rhombohedral lead calcium telluride Pb4CaTe5 in R-3m, rhombohedral
functional: SevenNet-l3i5 (machine-learned potential)
modulus of rigidity (Hill average): 20.08 GPa
aggregate Young's modulus Y (VRH): 50.80 GPa
elastic stiffness coefficient c11: 61.99 GPa
elastic stiffness coefficient c12: 18.91 GPa
elastic stiffness coefficient c13: 27.69 GPa
elastic stiffness coefficient c33: 51.82 GPa

GeSbTe3 in P21/m, +1.5% shear strain between [010] and [100]
functional: r²SCAN+rVV10
strain energy E_s: 0.471 meV/atom
shear stress component: 0.237 GPa

Co2Pt2Ni3 in Cm
functional: SevenNet-l3i5 (machine-learned potential)
B_0: 230 GPa

trigonal Zn2Hg2STe3 in P3m1, trigonal
functional: PBEsol
elastic stiffness coefficient c44: 13.72 GPa
Poisson's ratio (Hill): 0.343
longitudinal sound velocity v_l (polycrystalline): 3.241 km s⁻¹
polycrystalline shear wave velocity: 1.585 km s⁻¹
Debye temperature (elastic): 172.9 K

tetragonal strontium titanium ruthenium oxide Sr2TiRuO6 in P4/mmm, tetragonal, ordering with P4/mmm symmetry, 33% of pairs unlike
functional: r2SCAN
theoretical VBM–CBM gap: 0.00 eV

r-BN in R3m, rhombohedral, under 1.5 GPa pressure
functional: HSE06
theoretical minimum direct energy gap: 6.139 eV
expt.: BN (hexagonal (h-BN), P63/mmc): smallest direct gap 6.4 eV (film, 300 K, photocurrent spectroscopy)

BaSr2CaSn2Ti2O12 in R3m
functional: DD-RSH-CAM
theoretical minimum direct energy gap: 5.371 eV

cubic intermetallic RhCu7 in Fm-3m, cubic
functional: GAM
N(E) within ~0.2 eV of E_F: 0.438 states/eV per atom

Cu2Ag in I4/mmm
functional: vdW-DF2
remark: doubtful: it includes the strain energy of another functional's geometry
energy relative to the P63/mmc phase: -85.46 meV/atom

C4H5NO4S in P-1
functional: HSE06+D3
volume per atom: 10.1 Å³/atom
expt.: volume 10.29 Å³/atom (150 K, diffraction)

tetragonal rubidium cesium niobium oxide Rb2CsNbO4 in I-42m, tetragonal, shear strain of +3% between the [001] and [100] directions
functional: HSE06
theoretical minimum direct energy gap: 4.981 eV

tetragonal intermetallic Pt9AuSn2 in P4/mmm, tetragonal
functional: v2-sregTM
N(E) within ~0.4 eV of E_F: 0.781 states/eV per atom

monoclinic magnesium bismuth oxide MgBi2O6 in C2/m, monoclinic
functional: r2SCAN
electron effective mass m*: 0.20 m_0

orthorhombic GeZrF6 in Cmme, orthorhombic
functional: r2SCAN
density ρ: 4.256 g cm⁻³
mean nearest-neighbour distance: 2.084 Å
unit-cell parameter a: 7.259 Å
lattice parameter b: 11.04 Å
unit-cell edge length c: 5.411 Å
mean bond length between the Ge site and its 6 nearest neighbours: 2.357 Å

tetragonal Cs2HfBr5I in I4mm, tetragonal, under biaxial strain of +2% in the (110) plane, other dimensions fixed
functional: PBEsol
remark: doubtful
electron effective mass m*: 1.41 m_0

PdIn2 in Fm-3m
functional: OFR2
N(E) within ~0.2 eV of E_F: 0.373 states/eV per atom
average v_F: 11.74 10⁵ m/s

monoclinic Pt3Pb3STe5 in Cm, monoclinic
functional: HSE06
theoretical VBM–CBM gap: 0.00 eV

monoclinic lead hydride PbH4 in C2/c, monoclinic
functional: DD-r²SCANH
theoretical VBM–CBM gap: 6.12 eV

tetragonal intermetallic NiCu3Al in I4mm, tetragonal, under 5 GPa pressure
functional: r2SCAN
unit-cell parameter a: 2.914 Å
unit-cell edge length c: 13.41 Å
density ρ: 8.056 g cm⁻³
mean nearest-neighbour distance: 2.445 Å
shortest center-to-vertex distance in the Cu coordination polyhedron: 2.435 Å
longest Cu bond length in the first coordination shell: 2.914 Å

trigonal Pb5CdSeTe5 in P3m1, trigonal
functional: SCAN+rVV10
electron effective mass m*: 0.14 m_0

cubic cesium lithium scandium chloride Cs2LiScCl6 in Fm-3m, cubic
functional: TPSS
theoretical VBM–CBM gap: 3.99 eV

trigonal lead magnesium tin sulfide Pb2Mg3SnS6 in P3m1, trigonal
functional: PBEsol
density ρ: 5.216 g cm⁻³
mean nearest-neighbour distance: 2.740 Å
unit-cell parameter a: 3.878 Å
mean bond length between the Mg site and its 6 nearest neighbours: 2.656 Å

PtAuPb2 in P-3m1
functional: WC
N(E) within ~0.2 eV of E_F: 0.450 states/eV per atom
average v_F: 8.380 10⁵ m/s

3R-NbS2 in R3m, rhombohedral, [11-20] axis strained uniaxially by +2%
functional: r²SCAN+D3(BJ)
strain averaged over the two transverse directions: -0.469 %